First-principles data

We ran PET-OMAD-S+D3(BJ) (machine-learned potential) on InTe [P63/mmc] (+1.5% uniaxial strain along [11-20]) and found that its lowest zone-center optical phonon frequency (negative if imaginary) is 19.51 cm⁻¹. We ran r2SCAN+D3(BJ) on CuF2 [Pbca] (-1% uniaxial strain along [100]) and found that its average volume per atom is 10.8 Å³ per atom. Measurements on unstrained CuF2 (P21/c) find a volume of 11.57 Å³/atom (diffraction). When MgNb2O6 [P2/c] is calculated with SevenNet-0+D3(BJ) (machine-learned potential), the Debye characteristic temperature from elastic data is 452.2 K. We ran GW (G0W0@PBEsol) on CdBe3SSe3 [R3m] and found that its calculated band gap Eg is 3.57 eV. We ran PET-OMat-S (machine-learned potential) on Cd3Cu3P4 [P-42m] and found that its second-order elastic constant C11 is 103.5 GPa, its second-order elastic constant C12 is 57.34 GPa, its second-order elastic constant C13 is 54.97 GPa, its second-order elastic constant C33 is 97.55 GPa and its second-order elastic constant C44 is -5.79 GPa. We ran CHGNet 0.3.0 (machine-learned potential) on HfWO5 [Pm] (+1.5% biaxial strain in the (100) plane) and found that its average volume per atom is 14.5 Å³ per atom. We ran PBEsol on MnCl2 [C2/m] and found that its largest single-site spin moment (m_max) is 4.444 μB. We ran PBE on RhSi [P21/c] (-3.6% uniaxial strain along [001], other dimensions held) and found that its energy relative to the unstrained structure is 18.22 meV/atom and its uniaxial stress (tension positive) is -12.20 GPa. When AgCoNiAl3 [P3m1] is calculated with PET-OMat-S (machine-learned potential), the bulk modulus B is 133 GPa. We ran PBEsol on ThGeO4 [I41/a] (+1.5% biaxial strain in the (001) plane) and found that its conduction-band effective mass is 0.55 m0. We ran PBEsol on CdAlGaS4 [I-4] (-3% biaxial strain in the (110) plane) and found that its hole effective mass mh* harmonically averaged over directions is 0.463 m0, its energy relative to the unstrained structure is 10.89 meV/atom and its avg. in-plane stress (+ = tension) is -2.552 GPa. When RuCu [R-3m] is calculated with PBEsol (remark: without LO-TO splitting), the highest Γ-point phonon frequency is 273 cm⁻¹. We ran r2SCAN+rVV10 on ZrSSe [R3m] and found that its calculated band gap Eg is 0.26 eV. Experiment gives ZrSSe (P-3m1) a band gap of 1.46 eV (single crystal, n-type, approximate). We ran PBEsol on HfZr2MoF12 [R-3m] and found that its ΔHf is -3.04 eV atom⁻¹. When Lu2CoIn3 [P63/mmc] (spins ferromagnetic) is calculated with PBEsol, the average volume per atom is 20.6 Å³ per atom. We ran r²SCAN on ordered RuGe0.25Si0.75 [R3] and found that its ΔHf is -0.55 eV atom⁻¹. We ran SevenNet-0 (machine-learned potential) on KNaNb2O6 [R3] and found that its second-order elastic constant C11 is 163.0 GPa, its second-order elastic constant C12 is 57.93 GPa, its second-order elastic constant C13 is 52.69 GPa, its second-order elastic constant C33 is 182.0 GPa and its second-order elastic constant C44 is 10.58 GPa. We ran WC on fluorite-type CoSi2 [Fm-3m] and found that its density of states N(E) averaged over approximately EF ± 0.2 eV is 0.340 states/eV per atom and its Fermi-surface average of vF is 7.537 10⁵ m/s. When L10 FePd is calculated with revPBE, the density of states N(E) averaged over approximately EF ± 0.2 eV is 0.679 states/eV per atom, the Fermi-surface average of vF is 4.726 10⁵ m/s, the spin polarization near the Fermi level is -61.05 % and the largest single-site spin moment (m_max) is 3.034 μB. Measurements on FePd (P4/mmm) find an ordered moment of 3.01 μB (for Fe, extrapolated from room temperature to 0 K, by neutron diffraction). We ran PET-OMat-S (machine-learned potential) on Al4C2Sn [R3m] and found that its ΔHf is 0.08 eV atom⁻¹. When BiPb [R-3m] is calculated with r²SCAN, the Fermi-surface average of vF is 13.17 10⁵ m/s. We ran PBE+U on Rb2NaMnF6 [I4/mmm] and found that its a-axis lattice constant is 6.017 Å and its c lattice constant is 8.870 Å. As measured, Rb2NaMnF6 (I4/mmm) has a = 5.915, c = 8.66 Å (diffraction). When TaNbS2Te2 [P-6m2] is calculated with revTPSS, the density of states N(E) averaged over approximately EF ± 0.2 eV is 1.076 states/eV per atom. When BaSrRu2O6 [P4/mmm] (-1.5% biaxial strain in the (100) plane, other dimensions held) is calculated with PBEsol, the spin polarization near the Fermi level is 6.87 %, the energy relative to the unstrained structure is 8.713 meV/atom and the avg. in-plane stress (+ = tension) is -6.939 GPa.